According to PBEsol, TiSi [Pm-3m] has a density of 4.323 g/cm³, a mean distance to the nearest neighbour of 2.666 Å, a lattice constant a of 3.078 Å and a shortest distance from Ti to another atom of 2.666 Å. In the lab, TiSi (orthorhombic, Pnma) shows a density of 4.34 g/cm³ (printed as specific gravity).

At the optB88-vdW level, HfTaN [No. 31] (Pmn21 order with 42% unlike pairs) shows a density of states within about 0.4 eV of the Fermi level of 0.389 states/eV per atom.

According to SevenNet-l3i5 (machine-learned potential), HfTa₂ZrSi₄ [No. 25] (+2% biaxial strain in the (001) plane) (remark: doubtful: it relaxed to a cell whose proportions differ from the given one's by over 8%) has an energy relative to the unstrained cell of 6.996 meV/atom and a mean in-plane stress, positive in tension of 3.193 GPa.

According to PBE+D3(BJ), Se [P3121] has a volume of 24 Å³/atom. Experimentally, Se (P3121) has a volume of 26.10 Å³/atom (diffraction).

According to MS2, ZrTi₂N₃ [No. 71] has a density of states within about 0.2 eV of the Fermi level of 0.412 states/eV per atom.

According to PBEsol, Hg₃STe₂ [No. 156] (remark: doubtful) has a volume of 31 Å³/atom.

According to r2SCAN, HfNbTi₂O₈ [No. 65] has a calculated band gap of 0.0 eV.

According to PBEsol, Ba₂SrSeO₆ [No. 148] (on the lattice of Ba2SrTeO6) has a static dielectric constant of 27.

At the r2SCAN+rVV10 level, WMo₃S₆Te₂ [No. 44] shows a calculated smallest direct gap of 0.729 eV.

According to optB88-vdW, AgNi₂Al [No. 216] has a density of states within about 0.2 eV of the Fermi level of 0.574 states/eV per atom and a mean Fermi velocity of 5.713 10⁵ m/s.

At the LDA level, ordered In₀.₅Sc₀.₅N [No. 156] shows a volume of 14 Å³/atom.

According to MACE-MPA-0+D3(BJ) (machine-learned potential), ordered Sn₀.₅Si₀.₅O₂ [No. 186] has a volume of 23 Å³/atom.

According to PW91, ReO3-type AlF₃ (+3% uniaxial strain along [001], other dimensions held) has a calculated band gap of 7.4 eV. Experiment gives unstrained AlF3 (R-3c) a band gap of 11.0 eV (approximate value).

At the PBEsol level, AlYO₃ [No. 156] (-1% biaxial strain in the (0001) plane) shows a lowest optical phonon at the zone centre (negative if imaginary) of 138.3 cm⁻¹ and a mean electronic relative permittivity of 4.042. Experiment gives unstrained AlYO3 (orthorhombic distorted perovskite (Pbnm), Pnma) an electronic permittivity of 3.677 (single crystal, along a, 300 K, spectroscopic ellipsometry).

At the PBEsol level, La₂Sc₂SnSi [No. 107] shows a volume of 26 Å³/atom.

According to HSE03, SnHfO4 [Cmmm] (on the lattice of SnGeO4) has a calculated smallest direct gap of 4.514 eV.

According to SevenNet-l3i5 (machine-learned potential), YCu₂Lu [No. 225] has a shear modulus (Hill average) of 25.11 GPa, a Young's modulus (Hill average) of 67.57 GPa, an elastic constant C11 of 108.7 GPa, an elastic constant C12 of 55.18 GPa, an elastic constant C44 of 24.07 GPa and a Poisson's ratio (Hill average) of 0.346.

At the LDA level, Mn₃Ni₂AgP₃ [No. 38] (+1.6% biaxial strain in the (001) plane, other dimensions held) shows a calculated band gap of 0.0 eV.

At the PBE level, NiIn₃ [No. 194] (remark: doubtful: it includes the strain energy of another functional's geometry) shows a formation energy of 0.1 eV/atom.

According to LDA, B₂NP [No. 187] has a shear modulus (Hill average) of 52.03 GPa, a Young's modulus (Hill average) of 133.3 GPa, an elastic constant C11 of 470.9 GPa, an elastic constant C12 of 238.9 GPa, an elastic constant C13 of -3.64 GPa and an elastic constant C33 of 48.12 GPa.

At the r2SCAN+D3(BJ) level, InB₅N₆ [No. 187] shows a density of 3.117 g/cm³, a mean distance to the nearest neighbour of 1.624 Å, a lattice constant a of 2.813 Å, a lattice constant c of 19.66 Å and a mean distance from the In site to its 3 nearest neighbours of 1.624 Å.

According to PBEsol, Ba2ZrTiO6 [Pmm2] (at 2 GPa) (remark: doubtful) has a mean electron effective mass of 0.88 m_e.

According to PBEsol, TiCu [P63/mmc] has an elastic constant C33 of 194.8 GPa, an elastic constant C44 of 38.79 GPa and a largest spin moment on one atom of 0.557 μB.

At the revPBE level, a sheet of ReTe2 (on the lattice of WTe2) shows a net magnetic moment of 0.3 μB/atom.